Task: estimate the PET-OMat-S (machine-learned potential) result for an atomically thin sheet of ordered CdS0.5Se0.5 (same cell size and shape as Sn2SSe) (remark: without LO-TO splitting).
Answer: highest-frequency Γ mode without LO–TO splitting 258 1/cm

Task: estimate the GGA-PBE result for InGa2AlP4 (Pm).
Answer: hole conductivity effective mass (directional harmonic mean) 0.265 m_0

Task: estimate the rVV10 result for h-boron nitride (P6_3/mmc, No. 194) (uniaxial strain ε = +1.5% along [1-100]).
Answer: calculated minimum direct energy gap 3.530 eV
Experimentally, BN (hexagonal layered, P63/mmc) has a smallest direct gap of 6.36 eV (film, 300 K, photocurrent excitation spectroscopy).

Q: What does GGA-PBE give for Al2Ga4N5P (P3m1, No. 156) (+1.2% isotropic strain within the (0001) plane)?
A: The strain along the (0001) plane normal is -0.613 %.

Task: estimate the TPSS result for CdPbSTe (R3m, No. 160).
Answer: cell volume per atom 36.2 Å3/atom

Task: estimate the GGA-PBE result for rock-salt KCl (Fm-3m).
Answer: calculated minimum direct energy gap 5.202 eV
In experiments on it, the band gap is 8.5 eV (NaCl structure, approximate value).

Q: What does r2SCAN+rVV10 give for anatase titania (I4_1/amd, No. 141) (-2% isotropic strain within the (110) plane)?
A: The strain energy is 7.151 meV per atom and the average in-plane stress (tensile positive) is -4.634 GPa.

Q: What does GGA-PBEsol give for Ge2HfO6Zr (P4/mmm, No. 123)?
A: The hole conductivity effective mass (directional harmonic mean) is 1.614 m_0.

Task: estimate the GGA-PBEsol result for Cr6GaPb (Pm-3, No. 200).
Answer: calculated energy band gap 0.00 eV

Q: What does optB88-vdW give for C3Ta2V (P-3m1, No. 164) (uniaxial strain ε = -0.8% along [0001])?
A: The DOS within ~0.2 eV of EF is 0.413 states/eV per atom.

Q: What does r²SCAN give for scandium tantalate (ScTaO4) (Cmc2_1, No. 36) (at 10 GPa)?
A: The maximum distance from Sc to its first-shell neighbors is 2.426 Å and the volume strain εV is -7.553 %.

Task: estimate the PBE0 result for titanium orthosilicate (TiSiO4) (Pnc2, No. 30) (-3% isotropic strain within the (001) plane).
Answer: calculated minimum direct energy gap 5.290 eV

Task: estimate the LDA result for Nb2C (Pnma) (+0.75% biaxial strain in the (001) plane).
Answer: calculated energy band gap 0.00 eV
In experiments on unstrained NbC0.5 (alloy, orthorhombic), the band gap is 0 eV (a metal, no gap).

Q: What does r²SCAN give for CaO6PbZr2 (Pmm2, No. 25) (remark: doubtful)?
A: The average electron effective mass is 0.86 m_0.

Task: estimate the GGA-PBE result for Al3AsGa3P5 (Pmm2, No. 25) (remark: doubtful).
Answer: average electron effective mass 0.19 m_0

Task: estimate the GGA-PBE result for MnCoNi2 (Pmmm).
Answer: DOS within ~0.4 eV of EF 1.258 states/eV per atom and maximum local spin moment 3.093 μ_B